DFT results

honeycomb sodium iridate, +2.4% strain applied along the [010] axis; DFT (PBEsol); magnetic moment per atom: 0.16 μB/atom
Al1 Ga2 Mn2 (No. 65); r2SCAN meta-GGA; magnetic moment per atom: 1.27 μB/atom
TiCo (Pm-3m); DFT (PBE) (remark: doubtful); magnetic moment per atom: 0.39 μB/atom
B2 MnAu (Pm-3m), +3% biaxial strain in the (111) plane, other dimensions held; DFT (PBE); magnetic moment per atom: 0.00 μB/atom
ordered SrMnSi₀.₅Ge₀.₅ (No. 25); DFT (PBEsol); magnetic moment per atom: 1.25 μB/atom
Cs6K3MnSb4 (P63/mmc); DFT (PBE); magnetic moment per atom: 0.29 μB/atom
Co6 Pd1 Pt1 (No. 123); MS2; magnetic moment per atom: 1.44 μB/atom
Al1 La2 O6 Ru1 (No. 148), uniaxial [0001] strain of -1.5%, laterally clamped; LDA (VWN); magnetic moment per atom: 0.09 μB/atom
Co3Sn2S2 (R-3m), spins alternating (0001) planes; DFT (PBE); magnetic moment per atom: 0.00 μB/atom; vs lab value: Co3Sn2S2 (shandite, R-3m): saturation moment per atom = 0.124 μB (single crystal)
Ni1 Pd1 Pt1 (No. 156), lattice parameters set to CoPtNi values; DFT (PBEsol); magnetic moment per atom: 0.41 μB/atom
Mo1 S4 V1 (No. 187), under biaxial strain of +1.5% in the (0001) plane; rev-vdW-DF2; magnetic moment per atom: 0.13 μB/atom
Fe1 Li1 Nb1 O4 (No. 74), -1.2% strain applied along the [100] axis; DFT-LDA; magnetic moment per atom: 0.57 μB/atom
Ag2 Cr1 F6 Li1 (No. 14); r2SCAN meta-GGA; magnetic moment per atom: 0.30 μB/atom
ilmenite-type nickel titanium trioxide; AM05; magnetic moment per atom: 0.40 μB/atom; vs lab value: saturation moment per atom = 0.446 μB (in a saturating field, 1.5 K, pulsed-field magnetisation)
Cr1 Hf3 N6 Ti2 (No. 6); r2SCAN meta-GGA (remark: doubtful: the run may have ended in a false, metastable or unconverged electronic or spin state); magnetic moment per atom: 0.04 μB/atom
Cu4 Ni3 (No. 139), at 16 GPa; r2SCAN meta-GGA; magnetic moment per atom: 0.13 μB/atom